{"formula": "LuCuCd", "sg": "P6_3/mmc", "xc": "PET-MAD-S 1.6 (machine-learned potential)", "atomic volume [Å^3/atom]": 19.6}
{"formula": "PbSi4GeC4", "sg": "Cm", "xc": "PBEsol", "lowest zone-centre optic mode frequency (negative when imaginary) [cm-1]": 84.57}
{"formula": "Hf2TiN2", "sg": "R-3m", "xc": "HSE06", "lowest zone-centre optic mode frequency (negative when imaginary) [cm-1]": 88.91}
{"formula": "ThCdNAs", "sg": "R-3m", "xc": "PBEsol", "electron effective mass m* [m_0]": 0.30}
{"formula": "Zr2TeSe", "sg": "Imma", "xc": "r2SCAN+D3(BJ)", "E_f [eV atom⁻¹]": -1.21}
{"formula": "ZrNiCu4", "sg": "F-43m", "case": "on the lattice of ZrAuCu4", "xc": "PBEsol+DMFT", "calculated band gap E_g [eV]": 0.00}
{"formula": "Cs2K3NaH4F2", "sg": "C2", "xc": "LDA", "calculated band gap E_g [eV]": 2.76}
{"formula": "6H-SiC", "sg": "P63mc", "case": "+2% biaxial strain in the (11-20) plane", "xc": "GFN1-xTB (tight binding)", "strain energy per atom [meV atom⁻¹]": 12.45, "⟨σ_∥⟩ (tension positive) [GPa]": 8.631}
{"formula": "ordered GeSe0.5Te0.5", "sg": "R3m", "case": "uniaxial [1-100] strain of -1.5%", "xc": "HSE06", "calculated band gap E_g [eV]": 0.29}
{"formula": "Hf2MoPd", "sg": "Fm-3m", "xc": "r2SCAN", "atomic volume [Å^3/atom]": 17.8}
{"formula": "BaAu2", "sg": "P6/mmm", "case": "cell parameters taken from BaCu2", "xc": "LDA", "N(E) within ~0.2 eV of E_F [states/eV per atom]": 0.449, "average electron speed at the Fermi level [10⁵ m/s]": 6.122}
{"formula": "TiMnIrNi", "sg": "Pmmm", "xc": "PBEsol", "remark": "not the ground state; doubtful: it relaxed to a cell whose proportions differ from the given one's by over 8%", "lowest zone-centre optic mode frequency (negative when imaginary) [cm-1]": 153.1}
{"formula": "Sn3S3Se2Te", "sg": "R3", "xc": "PET-OMAD-S+D3(BJ) (machine-learned potential)", "remark": "doubtful: it relaxed to a cell whose proportions differ from the given one's by over 8%", "lowest zone-centre optic mode frequency (negative when imaginary) [cm-1]": 61.63}
{"formula": "KNaLiP", "sg": "R3m", "xc": "MACE-MPA-0 (machine-learned potential)", "B_0 [GPa]": 20}
{"formula": "Cs2NaRhI4Br2", "sg": "C2/m", "xc": "PBEsol", "atomic volume [Å^3/atom]": 38.2}
{"formula": "Hg2Zn3S4Se", "sg": "R3m", "xc": "PET-OMat-S (machine-learned potential)", "atomic volume [Å^3/atom]": 23.4}
{"formula": "Zr2As", "sg": "I4/mmm", "xc": "PET-OMat-S (machine-learned potential)", "stiffness matrix element C44 [GPa]": 59.04, "VRH Poisson's ratio": 0.289, "polycrystalline P-wave velocity [km/s]": 5.269, "shear sound speed (polycrystalline) [km/s]": 2.870, "θ_D from elastic constants [K]": 351.7}
{"formula": "ScTiN", "sg": "P-6m2", "xc": "HSE06", "N(E) within ~0.2 eV of E_F [states/eV per atom]": 0.242, "G_VRH [GPa]": 96.20, "Hill-averaged Young's modulus [GPa]": 234.8, "stiffness matrix element C11 [GPa]": 331.5, "stiffness matrix element C12 [GPa]": 83.90, "stiffness matrix element C13 [GPa]": 38.17}
{"formula": "Mg2Au3Zn3", "sg": "Amm2", "xc": "PET-MAD-S 1.6 (machine-learned potential)", "remark": "without LO-TO splitting", "ω_max(Γ) [cm-1]": 305}
{"formula": "CsCl-type NiAl", "case": "uniaxial [110] strain of -1%", "experimental value": "unstrained NiAl (Pm-3m): volume 11.96 Å³/atom (diffraction)", "xc": "mBEEF", "atomic volume [Å^3/atom]": 11.6}
{"formula": "TaTiSi", "sg": "Fmmm", "xc": "PET-OMat-S (machine-learned potential)", "B_0 [GPa]": 172}
{"formula": "CaAg2Se2", "sg": "P-3m1", "xc": "PET-MAD-S 1.6 (machine-learned potential)", "G_VRH [GPa]": 21.11, "Hill-averaged Young's modulus [GPa]": 56.16, "stiffness matrix element C11 [GPa]": 87.74, "stiffness matrix element C12 [GPa]": 43.75, "stiffness matrix element C13 [GPa]": 38.42, "stiffness matrix element C33 [GPa]": 80.07}
{"formula": "Ag5In", "sg": "P-62m", "xc": "HISS", "atomic volume [Å^3/atom]": 18.3}
{"formula": "Ca2Ru2GaSi", "sg": "P4mm", "xc": "OFR2", "N(E) within ~0.4 eV of E_F [states/eV per atom]": 0.613}